Calculated properties

crystal  space group  case  observed  functional  volume per atom [Å^3/atom]
Ta2O5  Cmmm, no. 65  +3.6% biaxial strain in the (100) plane  unstrained Ta2O5 (Pmmm): volume 12.73 Å³/atom (diffraction)  DFT-r2SCAN  14
InAl6P6As  R3m, no. 160  -  -  PET-MAD-S 1.6 (machine-learned potential)  22
PtRh3  P4/mmm  -  -  HISS  14
GaBNSb  Pmc21  -  -  DFT-PBEsol  16
W2MoNi  P4/mmm, no. 123  -  -  revTPSS  14
RaAl2Br6  R3, no. 146  -  -  HSE06+D3(BJ)  35
W3Ta8Mo  Immm  -  -  N12  17
Hf3In2Al  P4/mmm, no. 123  -  -  DFT-PBEsol  20
InAl2BP4  R3m, no. 160  at 8 GPa  -  DFT-r2SCAN  18
Y2C electride  R-3m, no. 166  -  volume 22.71 Å³/atom (diffraction)  DFT-r2SCAN  23
Ta2CuRuNi2Ga2  C222, no. 21  -  -  HISS  14
AgSnSb  F-43m, no. 216  +2.25% uniaxial strain along [001]  -  PBEsol+D3(BJ)  25
ZnO  F-43m  -  ZnO (P63mc): volume 11.90 Å³/atom (298 K, diffraction)  PET-OMat-S (machine-learned potential)  12
Pt7Cu  Fm-3m  -  volume 14.77 Å³/atom (diffraction)  DFT-PBEsol  15
ZrTaSi  I4/mmm, no. 139  -  -  optB86b-vdW  18
Rb2SrMgBi2  P-4m2, no. 115  -  -  DFT (LDA)  38
BaO  P63/m, no. 176  -  -  DFT-PBEsol  31
C7Ge4Si  P3m1  -  -  HSEsol+SOC  11
half-Heusler TiPtGe  F-43m  +3% biaxial strain in the (110) plane  -  DFT-PBEsol  18
Sr2PdSn3  Cm, no. 8  -  -  BEEF-vdW  29
W2RuNi  Pmm2  -  -  r2SCAN-L  14
TaRhPt  P63/mmc, no. 194  -  -  DFT-r2SCAN  16
La2YFe2RuSi6  C2/m, no. 12  -  -  WC  18
CdHgZn3Te5  Imm2, no. 44  -  -  DFT (LDA)  30